When Co2Ni3Ru3Ge2Si6 (P1) is calculated with PBEsol, the atomic volume is 12.0 A^3/atom.
We ran optB88-vdW on a neutral In vacancy (site 6 of 6) in In6N3PAs2 (Cm) (36-atom cell) and found that its theoretical gap between the highest occupied and lowest unoccupied levels is 0.000 eV.
When a substitutional niobium impurity at the titanium site (12-fold site) in AlGa2Ti4Ge5 (C2, monoclinic) (1-in-16 replacement) is calculated with HSE06, the electronic DOS in a window of about ±0.4 eV centered on the Fermi energy is 0.350 states/eV per atom.
We ran HSE06 on CuSrSeF (P4/nmm, tetragonal) and found that its theoretical largest E_g near the Fermi energy is 2.446 eV and its theoretical gap between the highest occupied and lowest unoccupied levels is 2.446 eV. Experiment gives CuSrSeF (P4/nmm) a band gap of 2.8 eV (film, UV-vis-NIR optical transmission).
When the (001) surface of K2IrO4 (C2/m) (11.6 Å film) is calculated with HSE06 (remark: doubtful), the EA is 2.84 eV.
We ran r²SCAN on the (010) surface of Sc3Rh (Pnma) (12.6 Å film) and found that its specific surface energy is 1.35 J/m2.
When ZrTiMoCu (F-43m) is calculated with PBEsol, the electronic DOS in a window of about ±0.4 eV centered on the Fermi energy is 0.771 states/eV per atom.
We ran optB88-vdW on a substitutional silicon impurity at the aluminum site (site 1 of 2) in Al3Ga4Sb7 (P1, triclinic) (1-in-6 replacement) (remark: doubtful: it includes the strain energy of another functional's geometry) and found that its substitution energy E_sub is 1.46 eV.
We ran PBEsol on a substitutional selenium impurity at the bismuth site in BiTlNaCs (R3m, rhombohedral) (1-in-8 replacement) (remark: doubtful: the moment doesn't fit the electron count, so bands are partly filled on this k-mesh) and found that its theoretical gap between the highest occupied and lowest unoccupied levels is 0.000 eV.
We ran HSE06 on CuAuK4AsP (Cm, monoclinic) and found that its excess enthalpy over a mechanical mixture of C2/m K4AuCuAs2 and C2/m K4AuCuP2 is 0.370 meV atom⁻¹.
When the (1 1 0) surface plane of Bi2In3Ba (C2/m, monoclinic) (10.6 Å thick) is calculated with v2-sregTM, the electronic DOS in a window of about ±0.2 eV centered on the Fermi energy is 0.397 states/eV per atom.
We ran SOGGA on a (110) film of Ga2PAs (about 10 Å thick, with Sb for the outermost As) and found that its EA is 4.01 eV.
When the (111) surface of NbW (Fd-3m) (7.4 Å film) is calculated with HISS (remark: doubtful: it includes the strain energy of another functional's geometry), the specific surface energy is 3.52 J/m2.
When ordered PbSe0.5Te0.5 (P4/mmm, tetragonal) is calculated with HSEsol, the theoretical largest E_g near the Fermi energy is 0.717 eV and the theoretical gap between the highest occupied and lowest unoccupied levels is 0.717 eV. When PbSe0.5Te0.5 (alloy, Fm-3m) is measured, the band gap is 0.3 eV (300 K, optical gap).
We ran vdW-DF on a (110) thin film of CuRuYLa (approximately 7 Å thick, with Ni on the outermost Cu sites) and found that its E_vac − E_F is 2.62 eV.
When a (100) thin film of HfYSb (roughly 8 angstroms thick, using the ordered phase's crystallographic axes, outermost yttrium atoms replaced by gadolinium) is calculated with HSE06, the theoretical electronic band gap is 0.00 eV.
When MnCrVTi (P4mm, tetragonal) is calculated with HSE06, the theoretical electronic band gap is 0.00 eV.
We ran r²SCAN on the (0 0 1) surface plane of HgTlCl3 (Pnma, orthorhombic) (13.9 Å thick) and found that its specific surface energy is 0.09 J/m2.
When a neutral Sc vacancy (9-fold site) in Sc2Zr2BiAs (I4mm) (30-atom cell, from the pure elements) is calculated with LDA (remark: doubtful: it includes the strain energy of another functional's geometry), the defect formation energy is 2.46 eV.
When AlGaMgSe3Te (P1, triclinic) is calculated with PBEsol+D3(BJ), the atomic volume is 25.8 A^3/atom.
We ran AM05 on the (0 1 0) surface plane of double perovskite WMgCa2O6 (11.1 Å thick) (remark: doubtful: it includes the strain energy of another functional's geometry) and found that its specific surface energy is 1.44 J/m2.
When ZnCdLa2As2O2 (P-4m2, tetragonal) is calculated with HSE06, the theoretical largest E_g near the Fermi energy is 1.653 eV and the theoretical gap between the highest occupied and lowest unoccupied levels is 1.653 eV.
When a substitutional silicon impurity at the arsenic site (4-fold site) in Cu4AgCa2As3 (C222, orthorhombic) (1-in-9 replacement) is calculated with r2SCAN+SOC, the electronic DOS in a window of about ±0.4 eV centered on the Fermi energy is 0.291 states/eV per atom.
We ran r2SCAN+SOC on InZnSc (P-62m, hexagonal) and found that its electronic DOS in a window of about ±0.2 eV centered on the Fermi energy is 0.647 states/eV per atom.
We ran PBEsol on a substitutional cadmium impurity at the aluminum site in NiAs-type AlAs (1-in-24 replacement) and found that its substitution energy E_sub is 1.09 eV.
When a substitutional iridium impurity at the aluminum site in A15 AlV3 (1-in-8 replacement) is calculated with PBEsol, the substitution energy E_sub is -1.89 eV.
When a neutral tellurium vacancy (next to 1 Mg and 3 Zn) in Zn3MgS2Te2 (Pm, monoclinic) (pure-element reservoirs, 32-atom supercell) is calculated with LDA (remark: doubtful: it includes the strain energy of another functional's geometry), the defect formation energy is 2.86 eV.
When the (0 1 0) surface plane of Al2Ge2O7 (P21/c, monoclinic) (9.6 Å thick) is calculated with r²SCAN, the valence band maximum below the vacuum level is 8.08 eV.
We ran PBEsol+DMFT on the (010) surface of Sc2Mn2Ga2C (C2/m) (4.9 Å film) and found that its largest long-lived d-shell local moment in the paramagnetic state is 3.368 μ_B and its largest instantaneous d-shell magnetic moment is 3.558 μ_B.
When Mn2Fe3 (C2/m) is calculated with r²SCAN, the magnetic moment is 1.80 Bohr magnetons per atom.
We ran PBEsol on a (001) thin film of Ga2PtLa (roughly 9 angstroms thick, using the ordered phase's crystallographic axes, outermost gallium atoms replaced by tin) and found that its electronic DOS in a window of about ±0.2 eV centered on the Fermi energy is 0.770 states/eV per atom.
When Zr3PbSr2F18 (Immm, orthorhombic) is calculated with PBEsol, the enthalpy of formation is -3.65 eV per atom.